First-principles data

Ti4C3 (I4/mmm, No. 139) | DFT (r2SCAN) | bulk resistivity at room temperature 34 μΩ cm
IrCoCu2Al4 (Cmm2, No. 35) | DFT (r2SCAN) (remark: doubtful) | bulk resistivity at room temperature 22 μΩ cm
TiVNb2N2 (Imm2, No. 44), fixed TiVMo2N2 cell | DFT (r2SCAN) | bulk resistivity at room temperature 49 μΩ cm
HfZr4Cu (P4/mmm, No. 123) | DFT (r2SCAN) | bulk resistivity at room temperature 70 μΩ cm
IrCu7 (P4/mmm, No. 123) | DFT (PBEsol) | bulk resistivity at room temperature 7 μΩ cm
V2PdN (R-3m, No. 166) | DFT (PBEsol) | bulk resistivity at room temperature 21 μΩ cm
YPtGe3 (I4mm, No. 107) | DFT (r2SCAN) | bulk resistivity at room temperature 38 μΩ cm
Hf2ZnCd (P4/mmm) | DFT (r2SCAN) | bulk resistivity at room temperature 27 μΩ cm
MgHfSb (P4/nmm) | DFT (PBEsol) | bulk resistivity at room temperature 13 μΩ cm
HfZrRh6 (P4/mmm, No. 123) | DFT (PBEsol) | bulk resistivity at room temperature 12 μΩ cm
Nb5MoSn2 (P-4m2) | DFT (PBEsol) (remark: doubtful) | bulk resistivity at room temperature 172 μΩ cm
RuPt2Zn (P4/mmm, No. 123) | DFT (r2SCAN) | bulk resistivity at room temperature 17 μΩ cm
ZrTaNb (I4mm, No. 107) | DFT (PBEsol) | bulk resistivity at room temperature 45 μΩ cm
AuPd (Pmma), on the lattice of AuAg | DFT (PBEsol) | bulk resistivity at room temperature 7 μΩ cm [lab value: unstrained AuPd (alloy, Fm-3m): resistivity = 23.53 μΩ cm (293 K, recommended value from a critical evaluation of measurements)]
TaNbZnNi (P4mm, No. 99) | DFT (PBEsol) | bulk resistivity at room temperature 33 μΩ cm
LaCuGa (Imm2, No. 44) | DFT (r2SCAN) | bulk resistivity at room temperature 65 μΩ cm
Lu2SiSe (R-3m, No. 166) | DFT (r2SCAN) | bulk resistivity at room temperature 28 μΩ cm
SrPtP (P-6m2) | DFT (r2SCAN) | bulk resistivity at room temperature 28 μΩ cm
Ba2AuIn3 (Cm, No. 8) | DFT (PBEsol) | bulk resistivity at room temperature 118 μΩ cm
LaMgPtGe2 (I-4m2) | DFT (PBEsol) | bulk resistivity at room temperature 20 μΩ cm
PdSn (P63/mmc), on the lattice of AuSn | DFT (r2SCAN) | bulk resistivity at room temperature 16 μΩ cm
MgRuIrGa (F-43m, No. 216), fixed MgRuIrSn cell | DFT (PBEsol) | bulk resistivity at room temperature 23 μΩ cm
YCu2Ge2 (I4/mmm, No. 139) | DFT (PBEsol) | bulk resistivity at room temperature 13 μΩ cm
Ti3C2N (I4/mmm, No. 139) | DFT (PBEsol) | bulk resistivity at room temperature 14 μΩ cm
ZrNiAl-type YPdAl | DFT (PBEsol) | bulk resistivity at room temperature 39 μΩ cm
Ir5CuAl4 (P4/mmm, No. 123) | DFT (PBEsol) | bulk resistivity at room temperature 7 μΩ cm
TiTa2W3 (Cmm2) | DFT (PBEsol) | bulk resistivity at room temperature 25 μΩ cm
Sc3Ru2Au (Cmmm, No. 65) | DFT (PBEsol) | bulk resistivity at room temperature 6 μΩ cm
SrPt2ZnMg (I-4m2, No. 119) | DFT (PBEsol) | bulk resistivity at room temperature 11 μΩ cm
LaRhGa (Amm2) | DFT (PBEsol) | bulk resistivity at room temperature 49 μΩ cm
VW (Cmmm, No. 65) | DFT (r2SCAN) | bulk resistivity at room temperature 9 μΩ cm
Sc4GaPS2 (P2/m) | DFT (r2SCAN) | bulk resistivity at room temperature 27 μΩ cm